Simulation summary

[PET-OMAD-S+D3(BJ) (machine-learned potential)] C8Si7Sn (R3m), -1.5% uniaxial strain along [0001]: mean atomic volume = 10.7 Å3/atom
[DFT (r2SCAN)] GeN4OSeSi3 (P1), +0.75% biaxial strain in the (100) plane (remark: doubtful): direction-averaged hole mass mh (harmonic mean) = 3.468 mₑ
[RPBE] BaO6SrTi2 (Amm2): calculated lowest direct bandgap = 2.637 eV [observed: BaO6SrTi2 (alloy, Pm-3m): smallest direct gap = 3.96 eV (film, optical transmittance)]
[DFT-PBE] Al2As3Cr6GaMg (P-6m2), -0.5% biaxial strain in the (0001) plane: out-of-plane strain normal to (0001) = 0.210 %
[GW (G0W0 from PBE)] AsBeLi (P4/nmm), +2% uniaxial strain along [100], other dimensions held: calculated lowest direct bandgap = 1.830 eV
[DFT-PBE] Al2BBi4Ga (P3m1): mean atomic volume = 30.2 Å3/atom
[DFT-PBE] cubic ClCsO4 (F-43m), -1% uniaxial strain along [110] (remark: doubtful): direction-averaged hole mass mh (harmonic mean) = 4.216 mₑ
[SevenNet-l3i5+D3(BJ) (machine-learned potential)] CdSeTeZn (Pmm2), -2.4% biaxial strain in the (100) plane, other dimensions held: softest optical mode frequency at q = 0 (negative if unstable) = 28.71 cm⁻¹